Simulation summary

* AlGa5P4As2 [Cm, no. 8]: r2SCAN meta-GGA hole mass (harmonic mean over directions) 0.222 m_e
* W2LaLiO8 [I-4, no. 82], biaxially strained by -3% in the (001) plane: DFT (PBEsol) calculated band gap 4.04 eV
* CaSrF4 [R-3m, no. 166]: DFT (PBEsol) volume 14.6 Å³/atom
* SnZn2GeO6 [R3, no. 146]: rigid-ion Morse (force field) (remark: without LO-TO splitting) highest zone-center phonon 809 cm-1
* TiS2 [P-3m1, no. 164], uniaxial strain ∥ [1-100]: -1.2%: AM05 calculated band gap 0.00 eV [measured: unstrained TiS2 (P-3m1): band gap = 0.2 eV (approximate, degenerate semiconductor)]
* Cd5MgS3Se3 [Pm, no. 6]: MACE-MPA-0 (machine-learned potential) formation energy -0.74 eV/atom
* ZnSrAsF [P4/nmm, no. 129], in the unit cell of SrZnPF: DFT (PBEsol) lowest optical phonon at the zone centre (negative if imaginary) 84.49 cm⁻¹
* tetragonal Ruddlesden–Popper Ni3La4O10: DFT (PBEsol) lattice constant a 3.794 Å, lattice constant c 27.51 Å, density 7.477 g/cm³, mean distance to the nearest neighbour 2.065 Å [measured: a = 3.843, c = 27.942 Å (single crystal, 301.15 K, single-crystal X-ray diffraction); Ni3La4O10 (Fmmm): density = 7.16 g/cm³ (powder, 298 K, from literature cell parameters, X-ray density)]
* ZnSiN2 [R3m, no. 160], under an applied pressure of 6 GPa: GLLB-SC calculated smallest direct gap 2.032 eV
* ZrSnS2Se2 [P2/m, no. 10]: rev-vdW-DF2 formation energy -0.89 eV/atom
* In2SiGeO7 [Cm]: r2SCAN meta-GGA (remark: doubtful) hole mass (harmonic mean over directions) 2.478 m_e
* ZnMgO2 [P-3m1, no. 164], uniaxial strain ∥ [11-20]: -2.4%: rigid-ion Morse (force field) (remark: without LO-TO splitting) highest zone-center phonon 731 cm-1
* Al2YLuO6 [R32, no. 155]: LAK electron effective mass 1.17 m_e
* CdSb [P63mc]: DFT (PBE) density of states within about 0.2 eV of the Fermi level 0.519 states/eV per atom, mean Fermi velocity 7.075 10⁵ m/s, energy relative to the Pbca structure 199.2 meV/atom
* MoWTe4 [P-6m2, no. 187], biaxially strained by +3% in the (0001) plane: DFT-LDA energy relative to the unstrained cell 22.82 meV/atom, mean in-plane stress, positive in tension 4.836 GPa
* AgGdS2 [R3m, no. 160]: DFT (PBE) largest spin moment on one atom 6.778 μB